First-principles data

Crystal & Space group & Functional & Volume [Å³/atom] & observed \\
\hline
orthorhombic NaSb3O4Cl2 & Amm2 & r2SCAN+rVV10 & 16.7 & - \\
hexagonal BaSn3O4 & P-62c & r2SCAN+rVV10 & 19.0 & - \\
tetragonal Fe3Ni4H & I4/mmm & DFT (r2SCAN) & 9.9 & - \\
tetragonal Ti5SiSb2 & I4/mcm & DFT (r2SCAN) & 17.3 & - \\
orthorhombic Sc2SnTe4 & Pnma & hybrid DFT (HSE06) & 30.4 & - \\
GaAl2P3 & Imm2 & DFT (r2SCAN) & 20.5 & - \\
perovskite sodium antimonate & Pnma & hybrid DFT (HSE06) & 11.3 & volume 11.21 Å³/atom (diffraction) \\
K4OsO5 & C2 & DFT (r2SCAN) & 18.2 & - \\
orthorhombic Tl2Cu2SnTe4 & Fmm2 & DFT (r2SCAN) & 29.2 & - \\
trigonal SrBi2O6 & P-31m & HSEsol & 15.5 & volume 15.77 Å³/atom (diffraction) \\
L21 Co2NbSn & - & DFT (r2SCAN) & 14.6 & volume 14.56 Å³/atom (diffraction) \\
orthorhombic Pd5AlSb & Pnma & DFT (r2SCAN) & 15.6 & - \\